Computed values

compound  symmetry  case  functional  result  lab value
Mg1 N3 Sb1 Zn1  Cc  -  DFT-r2SCAN  calculated density 5.31 g/cc; cohesive energy 3.60 eV per atom  -
Zr-Zn-Ga compound Zr5ZnGa2  Cmcm  -  DFT-r2SCAN  net spin moment 0.18 μ_B/atom  -
thorium chloride ThCl4  I41/amd  start: HSE06  GW (G0W0@HSE06)  calculated bandgap energy 7.03 eV  -
Hg3CdO4  C2/m  -  r²SCAN+rVV10  mean atomic volume 15.7 Å³/atom  -
vacancy-ordered double perovskite Rb2TeCl6  Fm-3m  -  the RPA on formation and cohesion (on PBEsol's orbitals)  RPA formation energy -1.41 eV per atom; RPA atomization energy per atom 2.52 eV per atom  formation enthalpy = -1231 kJ/mol, or -1.418 eV/atom (powder, 298 K, solution calorimetry in hydrochloric acid)
Fe3 Ge1 N4  Pmn21  -  DFT-r2SCAN  maximum on-site magnetic moment 3.30 Bohr magnetons; saturation magnetic polarisation J_s 0.00 T  -
iron hafnium fluoride FeHfF6  Immm  -  r²SCAN+U fit to orders, Monte Carlo  antiferromagnetic ordering temperature T_N by total-energy mapping 2 K  -
lithium copper arsenide Li5CuAs2  P-6m2  -  r²SCAN+rVV10  mean atomic volume 15.1 Å³/atom  -
WO3  P21/m  -  DFT-HSE06  calculated direct gap E_g^dir 3.60 eV  WO3 (P21/c): smallest direct gap = 3.5 eV (direct optical gap, photoelectrochemical)
KMgInSb2  I-4m2  -  HSEsol  calculated direct gap E_g^dir 0.63 eV; calculated density 4.41 g/cc; E_compound − E_competing phases 33 meV/atom  -
cadmium manganese tungsten oxide Cd2MnWO6  R3  -  r²SCAN+U  net spin moment 0.00 μ_B/atom  -
Cl1 F1 Fe1  P21  -  r²SCAN+U  maximal altermagnetic spin-splitting energy 0.13 eV; average altermagnetic spin splitting 0.026 eV; E(lowest non-altermagnetic order) − E(lowest altermagnetic order) 5.6 meV per magnetic atom  -
iron oxide FeO2  R-3  -  r²SCAN+U  calculated density 5.14 g/cc; E_compound − E_competing phases 290 meV/atom  -
NaLiMn2O6  C2/c  -  r²SCAN+U  calculated density 3.27 g/cc; E_compound − E_competing phases 242 meV/atom  -
uranium tantalum tungsten carbide UTa2WC4  P63/mmc  -  DFT-r2SCAN  formation energy from the elements -0.43 eV per atom  -
calcium rhodium beryllium silicide Ca3Rh2Be2Si4  Immm  -  DFT-r2SCAN  calculated density 3.90 g/cc; cohesive energy 4.49 eV per atom; density of states at the Fermi energy 0.21 per eV per atom  -
LuGeSe3  R-3  -  DFT-HSE06  calculated bandgap energy 2.08 eV  -
Tl3TaSe6  P1  -  DFT-r2SCAN  calculated density 6.67 g/cc; E_compound − E_competing phases 51 meV/atom; cohesive energy 3.46 eV per atom  -
TiCl3  C2/m  -  r²SCAN+rVV10  calculated density 2.70 g/cc; E_compound − E_competing phases -82 meV/atom; cohesive energy 4.20 eV per atom  TiCl3 (hexagonal): density = 2.64 g/cm³ (298 K); TiCl3 (phase not stated): cohesive energy = 3.93 eV per atom (heats of formation)
sodium bismuth antimonide Na2BiSb  P21/c  -  r²SCAN+rVV10  B_0 22 GPa  -
RbU2O6  Pmc21  -  DFT-r2SCAN  formation energy from the elements -3.21 eV per atom  -
ordered Cd0.5Zn0.5Cl2  P2/m  -  r²SCAN+rVV10  net spin moment 0.00 μ_B/atom  -
Br1 Cs2 H1  Pmma  -  DFT-HSE06  calculated direct gap E_g^dir 4.22 eV  -
F6 Ge1 Sr1  Pna21  -  DFT-r2SCAN  mean atomic volume 14.0 Å³/atom  -
Ge1 Mn2 O6 Ru1  R-3  -  r²SCAN+U  mean atomic volume 10.7 Å³/atom  -
Al2 O7 Si2  C2/m  -  DFT-r2SCAN  modulus of rigidity 75.9 GPa; elastic modulus (E) 202 GPa  -
Fe5O6  P-1  -  r²SCAN+U  net spin moment 0.00 μ_B/atom  -
Cu2 Si1 Te3  Imm2  -  r²SCAN+rVV10  formation energy from the elements -0.09 eV per atom  -
Na4CoH6  Im-3m  -  DFT-r2SCAN  maximum on-site magnetic moment 0.49 Bohr magnetons; saturation magnetic polarisation J_s 0.00 T; absolute value of the spin polarization at E_F 0.0 %; FM stabilisation energy against the most favourable competing order -10 meV per magnetic atom  -
B1 Ba1 Bi1 S4  C2/m  -  DFT-r2SCAN  net spin moment 0.00 μ_B/atom  -
KTaS3  Cc  -  r²SCANh  calculated direct gap E_g^dir 2.00 eV; calculated density 3.88 g/cc  -
cesium vanadium oxide Cs3V7O16  R3m  -  r²SCAN+U  net spin moment 0.23 μ_B/atom  -